Simulation summary

At the SOGGA level, an As-for-Au substitution in blue gold (AuIn2) (1 in every 8 substituted) (remark: doubtful: it includes the strain energy of another functional's geometry) shows an energy of substitution of 1.00 eV. At the hybrid DFT (HSE06) level, a film with its surfaces parallel to the (001) planes of Mg2YNi (~12 Å thick, indexed on the ordered crystal's axes) shows a density of states within about 0.2 eV of the Fermi energy of 0.412 states/eV per atom. At the SOGGA11 level, Co3NiAg2Al15 [Cm, No. 8] shows a net magnetization of 0.06 μB/atom. At the PBE0 level, a Ni-for-vanadium substitution in zircon-type LuVO4 (1 in every 6 substituted) shows a calculated HOMO-LUMO gap of 0.000 eV, a net spin magnetic moment per cell of 3 Bohr magnetons and a highest spin moment of any atom of 1.710 Bohr magnetons. At the DFT (r2SCAN) level, a (10-10) slab of K2Mg2Si2O7 [P-31m, No. 162] (8.8 Å thick film) shows an electron affinity (EA) of 0.48 eV. At the HSE12s level, the (010) surface of Fr2Zn2Te3 [C2/m] (8.9 Å film) (remark: doubtful: the cells may differ in a second way, such as a distortion that only some of them made, so their differences needn't come from the stated change) shows a calculated electronic band gap of 2.45 eV. According to DFT (PBEsol), SrCaAuO2Cl [P2/m, No. 10] (remark: doubtful) has an effective mass of electrons of 0.56 m0. At the r2SCAN+rVV10 level, a neutral Pd monovacancy in La2PdZn [P2_1/m, No. 11] (32 atoms per supercell, pure elements as reference) (remark: doubtful: it includes the strain energy of another functional's geometry) shows a defect formation enthalpy ΔH_f of 2.29 eV. According to SOGGA, a Cd-for-Al substitution in YPd2Al [P6_3/mmc, No. 194] (1 in every 8 substituted) has an energy of substitution of 0.96 eV. According to hybrid DFT (HSE06), a neutral Sr interstitial in Sr2GeO4 [I4/mmm, No. 139] (35 atoms/cell) has a maximum host-atom displacement of 0.721 Å. According to GW (G₀W₀@HSE06), AlInV2O8 [C2/m, No. 12] has a calculated electronic band gap of 5.65 eV. According to DFT (PBEsol), TlCdSb [Pnma] (remark: doubtful: it relaxed to a cell whose proportions differ from the given one's by over 8%) has a mean atomic volume of 27.8 Å^3/atom. In the lab, it shows a volume of 28.34 Å³/atom (diffraction). At the DFT (LDA) level, a sheet of CdSnSCl2 [Cmcm] (2 layers) shows a cleaving energy of 0.46 J/m². According to DFT (PBEsol), the (001) surface of NbRh [P2/m] (11.3 Å film) has a specific surface energy of 2.41 J/m². According to DFT (r2SCAN), TiNbMo6 [P4/mmm, No. 123] has a unit cell dimension a of 4.477 Å and a unit-cell edge length c of 6.332 Å. According to GW (G₀W₀@r2SCAN), a (110) slab of Ga2AsSb [I-42d, No. 122] (8.4 Å thick film) has a calculated smallest direct gap of 2.081 eV. As measured, bulk GaAs0.5Sb0.5 (alloy, F-43m) has a band gap of 0.81 eV.